AlAuS$_{2}$ in C2/c, no. 15, (001)-plane biaxial strain: +1.5%
functional: DD-r²SCANH
calculated band gap: 1.85 eV

AlGa$_{5}$In$_{2}$N$_{8}$ in P3m1, no. 156
functional: MS0
volume: 12.3 Å³ per atom

TiAg$_{3}$LiSe$_{2}$S$_{2}$ in Cmm2, no. 35
functional: r²SCAN+D3(BJ)-ATM
mean electronic relative permittivity: 5.810
long-wavelength refractive index (mean over directions): 2.410

Au3Cu2 in Immm
functional: HSE
energy of formation: -0.07 eV per atom

GaAl$_{2}$Zn$_{3}$Y$_{6}$ in Immm, no. 71
functional: r²SCAN
energy of formation: -0.49 eV per atom

WMoRh2 in P4/mmm
functional: RPA@r²SCAN
remark: doubtful: it includes the strain energy of another functional's geometry
energy of formation: -0.16 eV per atom

VTiZr$_{2}$As$_{2}$ in Immm, no. 71
functional: r²SCAN+D3(BJ)-ATM
volume: 17.0 Å³ per atom

Rh$_{3}$YP in I4mm, no. 107
functional: mBEEF
volume: 16.2 Å³ per atom

Ag$_{2}$CuAu$_{3}$ in C2/m, no. 12, -1.5% uniaxial deformation along [010]
functional: r²SCAN+SOC
density of states within about 0.2 eV of the Fermi level: 0.248 states/eV per atom

GaN in P6$_{3}$/mmc, no. 194
functional: GGA-PBEsol
volume: 9.6 Å³ per atom
expt.: GaN (P63mc): volume = 11.52 Å³/atom (diffraction)

Hg$_{2}$CdMgS$_{4}$ in Cm, no. 8
functional: GGA-PBEsol
bulk modulus: 60 GPa

CuAgIn2Se2Te2 in P1
functional: PET-OMat-S (machine-learned potential)
volume: 30.0 Å³ per atom

Al$_{2}$Sr$_{3}$As$_{3}$P in C2, no. 5, +2.4% uniaxial deformation along [100]
functional: HSE
remark: without LO-TO splitting
top optical phonon: 394 cm⁻¹

TaNb2W2Ru in Cmmm
functional: PET-OMAD-S (machine-learned potential)
bulk modulus: 228 GPa

WMoNaCs$_{3}$O$_{8}$ in P3m1, no. 156, (0001)-plane biaxial strain: -1%
functional: r²SCAN
energy relative to the unstrained cell: 0.871 meV/atom
mean in-plane stress, positive in tension: -0.689 GPa

RuMo in Pm$\bar{3}$m, no. 221
functional: r²SCAN
mean Fermi velocity: 4.856 10⁵ m/s

Pb3SnO6 in R-3
functional: TM
hole mass (harmonic mean over directions): 1.299 m_e

BiNa$_{2}$RbBr$_{6}$ in R3, no. 146
functional: r²SCAN+D3(BJ)-ATM
volume: 33.9 Å³ per atom

CdPtSn2O6 in Cmmm, -1.5% uniaxial strain along [001]
functional: GGA-PBEsol
volume: 12.5 Å³ per atom

Sn$_{3}$Ge$_{3}$S$_{4}$Te$_{2}$ in Cm, no. 8
functional: PET-OMAD-S (machine-learned potential)
bulk modulus: 38 GPa

BeS in P42/mnm, +3% biaxial strain in the (001) plane
functional: GGA-PBEsol
lowest optical phonon at the zone centre (negative if imaginary): 86.03 cm⁻¹
mean lattice thermal conductivity at 300 K: 54.91 W/(m K)
lattice thermal conductivity across the c axis at 300 K: 43.65 W/(m K)
lattice thermal conductivity along the c axis at 300 K: 77.44 W/(m K)
mean lattice thermal conductivity at 300 K with a single isotope of each element: 57.04 W/(m K)

HfPdAgIn in F-43m
functional: rMS-RPBEl
density of states within about 0.2 eV of the Fermi level: 0.373 states/eV per atom
mean Fermi velocity: 5.652 10⁵ m/s

BeKP in P$\bar{6}$m2, no. 187
functional: GGA-PBEsol
volume: 20.2 Å³ per atom

Mo$_{5}$Nb$_{2}$Ta in I4/mmm, no. 139
functional: HISS
density of states within about 0.2 eV of the Fermi level: 0.441 states/eV per atom